Calculated properties

TiCrCo4 (space group F-43m), ε_biax = -1.5% in the (001) plane by DFT (PBE) → volume 11.9 Å³ per atom
Ti3NbO8 (space group P2/m) by r²SCAN+SOC → calculated band gap 0.00 eV
NiFe (space group Fd-3m) by SevenNet-0 (machine-learned potential) → energy relative to the R-3m order -4.487 meV/atom
WSeTe (space group P-6m2), +1% biaxial strain in the (0001) plane by rev-vdW-DF2 → energy relative to the unstrained cell 2.569 meV/atom, mean in-plane stress, positive in tension 1.815 GPa
NbN (space group Fm-3m) by DFT (PBE) (remark: doubtful) → mean Fermi velocity 8.230 10⁵ m/s
ZrMoN2 (space group R-3m) by PW91 → volume 11.1 Å³ per atom
1T-ferrous chloride (space group P-3m1) by DFT (LDA) (remark: doubtful: it includes the strain energy of another functional's geometry) → formation energy -0.81 eV per atom; vs observed: FeCl2 (lawrencite, R-3m): formation enthalpy -341.8 kJ/mol (298 K)
VPtSi (space group F-43m), lattice parameters set to VCoSi values by DFT (r2SCAN) → density of states within about 0.2 eV of the Fermi level 0.507 states/eV per atom, mean Fermi velocity 2.589 10⁵ m/s, spin polarisation near the Fermi level 87.00 %, largest spin moment on one atom 0.980 μB
GaN (gallium nitride) by DFT (PBEsol) → static dielectric constant 10.4; vs observed: static permittivity 8.9 (wurtzite, 298 K)
PbGeSiO6 (space group P2) by DFT (PBE) → calculated smallest direct gap 1.568 eV
MoRu (space group Amm2) by DFT (PBE) → density of states within about 0.2 eV of the Fermi level 1.096 states/eV per atom
Sn3GeS8, sheet, uniaxial Δa/a0 = +1%, with a the shortest lattice vector by DFT (PBE) (remark: doubtful) → hole mass (harmonic mean over directions) 0.445 m_e
WCrP2Cl2 (space group P-6m2), at 0.5 gigapascals by rev-vdW-DF2 → volume 16.1 Å³ per atom
Sr2Mn2O5 (space group Pbam) by DFT (r2SCAN) (remark: not the ground state) → magnetic moment 0.89 μB per atom
Lu2GaAlO6 (space group Cm) by PBE0@PBE → calculated band gap 6.02 eV
GaIn3Sb4 (space group Amm2) by rev-vdW-DF2 → volume 35.1 Å³ per atom
Mg3SeTe2 (space group I-4m2) by SevenNet-0 (machine-learned potential) → elastic constant C44 17.82 GPa, Poisson's ratio (Hill average) 0.338, longitudinal speed of sound in a polycrystal 4.008 km/s, transverse speed of sound in a polycrystal 1.985 km/s, elastic Debye temperature 209.5 K
Pb2HfTiO6 (space group P4mm) by DFT (PBE) → hole mass (harmonic mean over directions) 0.520 m_e
Li3AuMn2O4 (space group Fddd) by PBE+U → formation energy -1.59 eV per atom
LiBr (space group P63/mmc) by PBE+D3(BJ) → formation energy -1.82 eV per atom; vs observed: LiBr (NaCl type, Fm-3m): formation enthalpy -83.9 kcal/mol (298 K)
HgZnSe2 (space group P63mc), P3m1 atomic arrangement with 50% mixed pairs by DFT (PBE) → density 6.498 g/cm³, mean distance to the nearest neighbour 2.549 Å
SnGeSTe (space group R3m), ε_biax = -2.4% in the (0001) plane by DFT (PBEsol) → lattice constant a 4.013 Å, lattice constant c 21.10 Å, density 5.941 g/cm³, mean distance to the nearest neighbour 2.758 Å, shortest distance from Sn to its first shell of neighbours 2.716 Å, longest distance from Sn to its first shell of neighbours 2.716 Å
Zn2SSe (space group P3m1), at 3 gigapascals by Stillinger-Weber (force field) → lowest optical phonon at the zone centre (negative if imaginary) 60.03 cm⁻¹
C16 Al2Cu by EAM (force field) → volume 14.7 Å³ per atom; vs observed: volume 14.96 Å³/atom (diffraction)
cubic perovskite barium zirconate, P4mm before relaxation by DFT (PBE) → energy relative to the Pm-3m structure 0.00 meV/atom
Sn3PtSe8 (space group P-3m1), ε_biax = +1% in the (0001) plane by rev-vdW-DF2 → lattice constant a 3.886 Å, lattice constant c 22.77 Å, density 6.596 g/cm³, mean distance to the nearest neighbour 2.706 Å, shortest distance from Se to its first shell of neighbours 2.561 Å, longest distance from Se to its first shell of neighbours 2.760 Å
HfTiO4 (space group P21), -0.75% biaxial strain in the (001) plane by PET-OMat-S+D3(BJ) (machine-learned potential) → energy relative to the unstrained cell 1.586 meV/atom, mean in-plane stress, positive in tension -3.192 GPa
K2AgTaS4 (space group Fddd) by DFT (PBE) → calculated band gap 2.49 eV
Rb2AgI3 (space group P-3m1) by DFT (r2SCAN) → electron effective mass 0.34 electron masses
TiPdZn2 (space group P4/mmm) by DFT (PBE) → density of states within about 0.2 eV of the Fermi level 0.808 states/eV per atom, mean Fermi velocity 3.450 10⁵ m/s
ZrAs2 (zirconium diarsenide) (space group Pnma), ε_biax = +4.5% in the (100) plane by DFT (PBE) → lattice constant a 6.644 Å, lattice constant b 3.886 Å, lattice constant c 9.537 Å, density 6.504 g/cm³, mean distance to the nearest neighbour 2.792 Å, shortest distance from As to its first shell of neighbours 2.657 Å; vs observed: ZrAs2 (orthorhombic PbCl2-type, Pnma): a = 6.801, b = 3.688, c = 9.033 Å (Pnma setting, quoted from earlier crystallographic work, on the paper's own axes)
Cd2SSe (space group P63mc), lattice parameters set to Hg2SSe values by PET-MAD-S 1.6 (machine-learned potential) → lowest optical phonon at the zone centre (negative if imaginary) 29.34 cm⁻¹